Crystal  Space group  Case  Theory  Remark  Result  expt.
RuNbO$_4$  #65  -  LDA (VWN)  -  near-Fermi-level density of states (DOS, window half-width ≈ 0.2 eV) 0.664 states/eV per atom; DOS spin polarization near E$_F$ -36.22 %; largest on-site spin moment 0.526 Bohr magnetons  -
InGaAsSb  #160  (10$\bar{1}$0) plane strained biaxially by +2%  optB88-vdW  -  electronic DOS g(E$_F$) 0.122 states/eV per atom; energy relative to the unstrained structure 5.763 meV atom⁻¹; ⟨σ$_∥$⟩ (tension positive) 1.496 GPa  -
WVN$_2$  #156  -  GGA-PBE  -  computed bandgap energy 0.00 eV  -
LaPb2TaO6  C2/m  +2.4% biaxial strain in the (001) plane  GGA-PBEsol  -  average electron effective mass 0.35 m_e  -
Ce$_2$TiO$_6$  #164  -  GGA-PBEsol  -  computed direct band gap 1.133 eV  -
Ge4SSe2Te  Pm  -  rev-vdW-DF2  doubtful  average electron effective mass 0.25 m_e  -
HfSnO$_4$  #115  -  GGA-PBEsol  -  formation energy from the elements -2.57 eV per atom  -
BST50 (BaSrTi$_2$O$_6$)  #123  -  PBE0  -  computed direct band gap 4.154 eV  BaSrTi2O6 (alloy, Pm-3m): smallest direct gap = 3.96 eV (film, optical transmittance)
MgZn3O4  P3m1  -3.6% biaxial strain in the (11-20) plane, other dimensions held  AM05  -  average electron effective mass 0.24 m_e  -
Pb$_2$TiTaO$_6$  #123  -  GGA-PBEsol  -  formation energy from the elements -2.31 eV per atom  -
CuPt-ordered Ga$_2$PAs  #160  (0001) plane strained biaxially by +1%  GGA-PBEsol  -  lattice parameter along the a axis 3.961 Å; c-axis lattice parameter 19.14 Å; density ρ 4.700 g/cm³; average nearest-neighbour interatomic distance 2.388 Å; shortest Ga nearest-neighbour distance 2.356 Å; longest Ga–neighbour distance in the first coordination sphere 2.450 Å  -
CdSn$_3$O$_4$  -  2D sheet, -2% in-plane uniaxial strain perpendicular to the shortest lattice vector  HSE06@PBE  doubtful  IP 5.08 eV  -
rosiaite (lead metaantimonate)  -  -  GGA-PBE  -  lattice parameter along the a axis 5.382 Å; c-axis lattice parameter 5.471 Å; density ρ 6.614 g/cm³; average nearest-neighbour interatomic distance 2.089 Å; shortest O nearest-neighbour distance 2.025 Å; longest O–neighbour distance in the first coordination sphere 2.025 Å  a = 5.3, c = 5.37 Å (PbSb2O6 type)
BaCa$_3$O$_4$  #12  -  revTPSS  doubtful  average electron effective mass 0.53 m_e  -
zinc-blende FeN  F-43m  +2.4% biaxial strain in the (001) plane  GGA-PBEsol  -  frequency of the lowest Γ-point optical mode (negative values denote imaginary frequencies) 642.6 cm^-1  -
V2WCN2  Amm2  +4.5% (001) biaxial strain  GGA-PBEsol  -  lattice parameter along the a axis 2.837 Å; lattice parameter b 2.924 Å; c-axis lattice parameter 14.08 Å; density ρ 9.265 g/cm³; average nearest-neighbour interatomic distance 2.111 Å; shortest V nearest-neighbour distance 2.088 Å  -
Ba$_3$ZrTi$_2$O$_9$  #99  at p = 15 GPa  r²SCAN  -  average electron effective mass 0.66 m_e  -
TaAg  #65  -  vdW-DF2  -  near-Fermi-level density of states (DOS, window half-width ≈ 0.2 eV) 0.742 states/eV per atom; mean magnitude of the group velocity on the Fermi surface 5.422 10⁵ m/s  -
hexagonal gadolinium(III) oxide  -  -3% uniaxial strain parallel to [1$\bar{1}$00]  rigid-ion Morse (force field)  without LO-TO splitting  highest-frequency Γ mode without LO–TO splitting 493 cm^-1  unstrained Gd2O3 (Ia-3): highest zone-centre phonon = 569 cm⁻¹ (powder, Raman)
C15 Laves phase BaRh$_2$  -  -  MACE-MPA-0 (machine-learned potential)  -  longitudinal acoustic velocity (polycrystalline average) 3.763 km/s; transverse wave speed c$_T$ in a polycrystalline solid 1.768 km/s; elastic-constant Debye temperature T$_D$ 215.3 K  Debye temperature = 178 K (calorimetric, T³ term of the low-temperature heat capacity)
RuNi2Ga  Fm-3m  -  PET-OMat-S (machine-learned potential)  -  cell volume per atom 12.5 Å³/atom  -
MgZnO$_2$  #115  (001) plane strained biaxially by -0.5%  GGA-PBE  -  frequency of the lowest Γ-point optical mode (negative values denote imaginary frequencies) 178.4 cm^-1  -
Cu$_4$SbAs  #99  (001) plane strained biaxially by +2.25%  GGA-PBE  -  lattice parameter along the a axis 4.022 Å; c-axis lattice parameter 5.918 Å; density ρ 7.820 g/cm³; average nearest-neighbour interatomic distance 2.539 Å; shortest Cu nearest-neighbour distance 2.532 Å; longest Cu–neighbour distance in the first coordination sphere 2.846 Å  -
InGaSe$_2$  #186  -  PBE+D3(BJ)  -  formation energy from the elements -0.50 eV per atom  -
CuAl  #221  -  r²SCAN  doubtful: the cell is unstable against strain in DFT  second-order elastic constant C$_{11}$ 126.2 GPa; second-order elastic constant C$_{12}$ 137.0 GPa; second-order elastic constant C$_{44}$ 62.57 GPa  -
CaNbAsO6  P312  -  HSE06@PBE  -  computed direct band gap 4.290 eV  -
chalcopyrite LiInSe2  I-42d  -  GGA-PBE  -  cell volume per atom 27.0 Å³/atom  -
Cu3Se2Te  P3m1  -  r²SCAN  -  near-Fermi-level density of states (DOS, window half-width ≈ 0.4 eV) 0.336 states/eV per atom  -
SnSi$_2$Ge$_3$  #8  -  GGA-PBE  -  cell volume per atom 24.4 Å³/atom  -
Nb$_3$ZrO$_8$  #121  -  GGA-PBE  doubtful: the cell's symmetry or starting geometry may have kept it from a lower structure  near-Fermi-level density of states (DOS, window half-width ≈ 0.4 eV) 0.733 states/eV per atom  -
zirconium germanate (ZrGeO$_4$)  #65  -  GGA-PBE  -  average electron effective mass 0.35 m_e  -
L10 TiGa  #123  -  r²SCAN  -  near-Fermi-level density of states (DOS, window half-width ≈ 0.2 eV) 0.623 states/eV per atom; mean magnitude of the group velocity on the Fermi surface 4.674 10⁵ m/s; Voigt–Reuss–Hill shear modulus 79.04 GPa; Young's modulus (Voigt–Reuss–Hill average) 196.6 GPa; second-order elastic constant C$_{11}$ 215.1 GPa; second-order elastic constant C$_{12}$ 71.89 GPa  -